Computed values

Within PBEsol+SOC, tetragonal uranium oxysulfide (P4/nmm) (remark: doubtful) is found to have a DOS near E_F (about ±0.2 eV) of 1.847 states/eV per atom.
trigonal NbSn2S5Se (P3m1) (-0.75% axial strain in the [11-20] direction) was studied in rev-vdW-DF2, where its average volume per atom equals 22.0 Å³ per atom.
Within AM05, orthorhombic Zn-Pd-Pt compound Zn2Pd3Pt3 (Pmmm) (remark: doubtful: it includes the strain energy of another functional's geometry) is found to have a heat of formation of -0.29 eV atom⁻¹.
cubic carbon disulfide (Pa-3) (under biaxial strain of +1.6% in the (001) plane) was studied in SevenNet-l3i5+D3(BJ) (machine-learned potential), where its average volume per atom equals 26.0 Å³ per atom.
rhombohedral Ti-Mo compound TiMo3 (R-3m) (under biaxial strain of +3% in the (11-20) plane) was studied in SevenNet-0 (machine-learned potential), where its average volume per atom equals 16.3 Å³ per atom.
triclinic C14H12O8S4 (P-1) (+1% [001] uniaxial strain, lateral dimensions fixed) was studied in rVV10, where its hole conductivity effective mass (directional harmonic mean) equals 2.136 m₀, its energy difference ΔE with respect to the unstrained lattice equals 0.102 meV/atom and its applied uniaxial stress (σ > 0 for tension) equals 0.291 GPa.
Within PBEsol, rhombohedral Cr2Ni2C (chromium nickel carbide) (R-3m) is found to have a heat of formation of 0.03 eV atom⁻¹.
Within MACE-MPA-0 (machine-learned potential), orthorhombic ordered GaTe0.5Se0.5 (Ima2) is found to have an average volume per atom of 27.4 Å³ per atom.
Within sX-LDA, Be2Si2P3Sb (C2) (on the lattice of Be2Si2P3As) is found to have a calculated band-gap energy of 0.86 eV.
Within AM05, monoclinic RbTaP2O8 (C2/m) is found to have an electron band mass of 1.07 m₀.
Within HSEsol, tetragonal Ti-Ni-Ag compound Ti4NiAg (P4/mmm) (remark: without LO-TO splitting) is found to have a maximum zone-center phonon frequency (no LO-TO splitting) of 338 cm⁻¹.
rhombohedral Cu2CrCl6 (copper chromium chloride) (R3) was studied in r²SCAN+rVV10 (remark: doubtful), where its average volume per atom equals 21.1 Å³ per atom.
ScCr2Ge2 (I4/mmm) was studied in HSE06, where its heat of formation equals -0.41 eV atom⁻¹.
Within SOGGA11, rhombohedral CoGaB2O6 (R-3) (AFM, alternating (10-10) planes) (remark: doubtful: it includes the strain energy of another functional's geometry) is found to have an energy difference ΔE relative to the calculation started from ferromagnetic (FM) order of -799.1 meV per Co atom.
Within MACE-MPA-0 (machine-learned potential), monoclinic YSO (Cm) is found to have a bulk modulus B of 90 GPa.
Within r²SCAN, tetragonal barium titanium sulfide (P4mm) is found to have a heat of formation of -1.91 eV atom⁻¹.
Within HSE06+D3, IF5 (Cmc21) is found to have a calculated band-gap energy of 6.57 eV.
cubic ordered Ba0.75Sr0.25Po (Pm-3m) was studied in PBEsol, where its average volume per atom equals 43.0 Å³ per atom.
monoclinic ordered Sr0.5Ca0.5Se2 (C2/m) was studied in r²SCAN, where its Se-site bond distance averaged over the first neighbor shell equals 2.649 Å.
cubic ZnCuAl4O8 (zinc copper aluminum oxide) (F-43m) (P = 4 GPa) was studied in PBEsol+U, where its DOS near E_F (about ±0.4 eV) equals 0.207 states/eV per atom, its spin polarization ratio near the Fermi energy equals -95.56 % and its maximum atom-resolved spin moment equals 0.550 Bohr magnetons.
trigonal TaMo2Si2C5 (P3m1) was studied in r²SCAN, where its density ρ equals 6.716 g/cm³, its mean NN distance equals 1.951 Å, its lattice parameter a equals 3.160 Å, its c lattice constant equals 13.98 Å and its average nearest-neighbor distance at the 4-coordinate Ta site equals 2.062 Å.
Experimentally, CdSe (F-43m) has an electron mass of 0.119 m_e (film, doped, 10.5 nm, 4.2 K, cyclotron resonance). Within r²SCAN, zinc-blende cadmium selenide (F-43m) (under biaxial strain of +1.6% in the (110) plane) is found to have an electron band mass of 0.09 m₀.
Within N12, hexagonal Mo-Fe-Co compound Mo2Fe3Co (P6_3/mmc) is found to have a magnetization M of 0.54 μB/atom.
Within r²SCAN-L, monoclinic barium orthosilicate (P2_1/m) is found to have an electron band mass of 0.48 m₀.
Na2AgTl3S6 (C2/m) (+2.25% biaxial strain in the (001) plane, other dimensions held) was studied in PET-MAD-S 1.6 (machine-learned potential), where its energy difference ΔE with respect to the unstrained lattice equals 8.760 meV/atom and its average in-plane stress (tensile positive) equals 2.703 GPa.
orthorhombic V3Re4Si (vanadium rhenium silicide) (Pmmm) was studied in PBEsol+DMFT, where its highest long-lived on-site d-electron moment in the paramagnetic (PM) phase equals 0.094 Bohr magnetons, its instantaneous d-shell moment (maximum over sites) equals 1.734 Bohr magnetons and its ratio of the quasiparticle effective mass to the band mass equals 1.056.
Within PET-MAD-S 1.6 (machine-learned potential), orthorhombic In7Ge5 (indium germanide) (Pmm2) (remark: without LO-TO splitting) is found to have a maximum zone-center phonon frequency (no LO-TO splitting) of 142 cm⁻¹.
Experiment gives UBi (Fm-3m) an ordered moment of 3 μB (for U). UBi (Fm-3m) was studied in PBEsol, where its DOS near E_F (about ±0.2 eV) equals 4.034 states/eV per atom, its average Fermi velocity equals 0.763 10⁵ m/s, its spin polarization ratio near the Fermi energy equals 90.86 %, its maximum atom-resolved spin moment equals 2.409 Bohr magnetons, its elastic constant C11 equals 174.1 GPa and its elastic constant C12 equals 22.36 GPa.
triclinic selenium monosulfide (P1) (under biaxial strain of +2% in the (001) plane) was studied in PBEsol+D3(BJ), where its electron band mass equals 0.86 m₀.
Within MACE-MPA-0 (machine-learned potential), GeSi5 (P2/c) (+1% biaxial strain in the (001) plane) is found to have an average volume per atom of 21.1 Å³ per atom.
Within rVV10, monoclinic ZrPtSSe3 (Pm) (remark: without LO-TO splitting) is found to have a maximum zone-center phonon frequency (no LO-TO splitting) of 365 cm⁻¹.
Within HSE06, Na3GaI4 (I4/mmm) (-1.5% uniaxial strain along [110]) is found to have a calculated band-gap energy of 2.67 eV.